First-principles data

SnS2 (space group I4/m), -0.75% [001] uniaxial strain | PBEsol | lattice parameter a: 13.14 Å | cell length c: 3.689 Å | crystallographic density Dx: 3.815 g/cc | average nearest-neighbor distance: 2.522 Å | minimum distance from S to its nearest neighbors: 2.503 Å | longest center-to-vertex distance in the S coordination polyhedron: 2.639 Å [expt.: unstrained SnS2 (hexagonal, P-3m1): density = 4.5 g/cm³]
PbGeSiS6 (space group P2) | HSE06@PBE | computed band gap: 1.00 eV
TaMo2Co8Ni (space group Pmm2) | PBEsol (remark: doubtful: it includes the strain energy of another functional's geometry) | enthalpy of formation: -0.12 eV atom⁻¹
CdZnSeTe (space group R3m), +1.6% biaxial strain in the (0001) plane, other dimensions held | Stillinger-Weber (force field) (remark: without LO-TO splitting) | highest-frequency Γ mode without LO–TO splitting: 290 1/cm
Nb2CN (space group Pm), (100) in-plane biaxial strain of -1% | r2SCAN | electronic DOS in a window of about ±0.4 eV centered on the Fermi energy: 0.346 states/eV per atom | E_strained − E_unstrained: 3.957 meV per atom | mean in-plane stress (negative in compression): -5.764 GPa
CuS (space group P42/mmc) | r2SCAN (remark: without LO-TO splitting) | highest-frequency Γ mode without LO–TO splitting: 343 1/cm [expt.: CuS (P63/mmc): highest zone-centre phonon = 475 cm⁻¹ (film, Raman spectroscopy)]
KLaRu2O6 (space group I-42m) | LDA (remark: doubtful: it includes the strain energy of another functional's geometry) | enthalpy of formation: -2.02 eV atom⁻¹
MoSeTe (space group Pm) | optB88-vdW | volume per atom: 24.5 A^3/atom
Fe (space group Im-3m) | WC | electronic DOS in a window of about ±0.2 eV centered on the Fermi energy: 0.922 states/eV per atom | average vF: 4.418 10⁵ m/s | spin polarisation near the Fermi level: 38.61 % | largest local spin magnetic moment μ_spin: 2.039 μB [expt.: ordered moment = 2.2 μB (for Fe, polarized neutron diffraction)]
AsBi3 (space group Cm) | optB88-vdW | electronic DOS in a window of about ±0.2 eV centered on the Fermi energy: 0.270 states/eV per atom | average vF: 7.068 10⁵ m/s
HgZnSSe (space group P3m1) | PET-OMat-S (machine-learned potential) | volume per atom: 25.2 A^3/atom
anatase-type IrO2 | r2SCAN (remark: doubtful) | cell length c: 9.576 Å
LaPbP (space group P-6m2) | MACE-MPA-0 (machine-learned potential) | enthalpy of formation: -0.54 eV atom⁻¹
SrBiSbO6 (space group P312), at 20 gigapascals | PET-OMat-S (machine-learned potential) | volume per atom: 13.3 A^3/atom
Ti3PtSi4 (space group Pm), -3% [001] uniaxial strain | r2SCAN | lattice parameter a: 4.965 Å | length of lattice vector b: 3.754 Å | cell length c: 6.264 Å | crystallographic density Dx: 6.418 g/cc | average nearest-neighbor distance: 2.476 Å | minimum distance from Ti to its nearest neighbors: 2.504 Å
Pd2NiCd (space group Pmm2), at the lattice parameters of Pd2NiZn | PBE | electronic DOS in a window of about ±0.2 eV centered on the Fermi energy: 0.880 states/eV per atom | average vF: 2.800 10⁵ m/s | spin polarisation near the Fermi level: -20.61 % | largest local spin magnetic moment μ_spin: 0.162 μB